DFT results

Compound  Space group  System  Functional  Remark  Result  observed
CeAsSb  P4/nmm  on the lattice of UAsSb  r²SCAN  doubtful: the average over energy may be far from the value at the Fermi level itself, and can even change the other way  electronic density of states near the Fermi level (within about 0.4 eV) 1.503 states/eV per atom  -
MnRu2Zn intermetallic  Fm-3m  -  GGA-PBEsol  not the ground state  electronic density of states near the Fermi level (within about 0.2 eV) 1.158 states/eV per atom; ⟨vF⟩ 2.699 10⁵ m/s; spin polarization around the Fermi energy 21.15 %; polycrystalline shear modulus in the Voigt-Reuss-Hill approximation 74.59 GPa; E_VRH 202.4 GPa; c11 269.9 GPa  -
C12H12Cl4AuN2  P-1  at 1.5 GPa  HSE06+D3(BJ)  -  electronic density of states near the Fermi level (within about 0.4 eV) 0.081 states/eV per atom  -
Ta2V2CrRh  Pm  -  r²SCAN  -  average volume per atom 14.6 Å³/atom  -
orthorhombic Sb2S3  -  -  r2SCAN+D3(BJ)  -  a-axis lattice constant 11.44 Å; cell length b 3.835 Å; lattice constant c 11.15 Å; calculated density 4.612 g/cc; average nearest-neighbour interatomic distance 2.507 Å; shortest center-to-vertex distance in the Sb coordination polyhedron 2.468 Å  a = 11.284, b = 3.822, c = 11.203 Å (diffraction, on the paper's own axes), density = 4.56 g/cm³ (stibnite)
Co5GaC2  Immm  -0.5% biaxial strain in the (001) plane  HSE  -  electronic density of states near the Fermi level (within about 0.4 eV) 0.239 states/eV per atom; spin polarization around the Fermi energy -0.19 %; maximum local spin moment 1.999 μB  -
rubidium indium arsenide RbInAs  C2/m  -  MACE-MPA-0 (machine-learned potential)  -  lowest optical-branch frequency at the BZ center (negative for an imaginary mode) 49.05 cm-1  -
ordered In0.5Ga0.5BAs2  P1  -  GW (G0W0 from HSE06)  -  calculated band gap 0.86 eV  -